DFT results

We ran DD-r2SCANH on C10H4N2S2 in P-1 (-0.5% biaxial strain in the (010) plane) and found that its calculated E$_g$ (direct) is 4.039 eV.
When monoclinic GeSe$_2$ in #15 is calculated with GGA-PBEsol, the calculated E$_g$ (direct) is 0.192 eV. In the lab, GeSe2 (P21/c) shows a band gap of 2.74 eV (at an unstated temperature).
We ran HSE on In6S7 in P21/m and found that its calculated E$_g$ (direct) is 0.826 eV. In the lab, it shows a band gap of 0.64 eV (single crystal, electrical conductivity and Hall coefficient against temperature).
When orthorhombic PbSi$_3$ in #59 is calculated with HSE (remark: doubtful), the calculated E$_g$ (direct) is 0.747 eV.
When cubic TaRuFeAl in #216 is calculated with r2SCAN+rVV10, the calculated E$_g$ (direct) is 0.665 eV.
When LiLa2NbO6 in P21/c (-0.5% uniaxial strain along [001]) is calculated with HSE, the calculated E$_g$ (direct) is 5.167 eV.
When rhombohedral Cd$_2$Zn$_3$S$_3$Se$_2$ in #160 is calculated with PBE0, the calculated E$_g$ (direct) is 2.972 eV.
We ran HSE on tetragonal Cu$_2$MoSe$_4$ in #121 and found that its calculated E$_g$ (direct) is 1.811 eV and its median optical transition energy E$_{med}$ is 4.186 eV.
We ran HSE on triclinic Ag$_4$Tl$_4$S$_6$TeSe in #1 (+2.4% [001] uniaxial strain) and found that its calculated E$_g$ (direct) is 0.262 eV.
When triclinic C$_{14}$H$_8$Hg$_2$I$_4$S$_6$ in #2 (+0.75% biaxial strain parallel to (001)) is calculated with r²SCAN, the calculated E$_g$ (direct) is 2.154 eV.
We ran HSE on tetragonal Zr$_2$Pt$_2$GaBi in #122 (-1% biaxial strain parallel to (110)) and found that its calculated E$_g$ (direct) is 1.232 eV, its hole effective mass (harmonic mean over directions) is 0.447 m_0, its strain energy is 3.356 meV/atom and its avg. in-plane stress (+ = tension) is -2.591 GPa.
When monoclinic Pb$_2$Ag$_2$Bi$_2$Se$_3$S$_3$ in #6 is calculated with M05, the calculated E$_g$ (direct) is 2.367 eV.